1. CrRb2F5 [P4/mmm]: GGA-PBEsol mean atomic volume 19 Å³ per atom [measured: CrRb2F5 (Pnma): volume 16.11 Å³/atom (diffraction)]
2. SrPdRuGe2 [F222]: vdW-DF2 mean atomic volume 22 Å³ per atom
3. Si3Sb4 [P6_3/m]: LDA (remark: doubtful) density of states within about 0.4 eV of the Fermi energy 0.337 states/eV per atom
4. AgCoTe4 [P2/m], at 0.5 GPa: SevenNet-l3i5 (machine-learned potential) mean atomic volume 25 Å³ per atom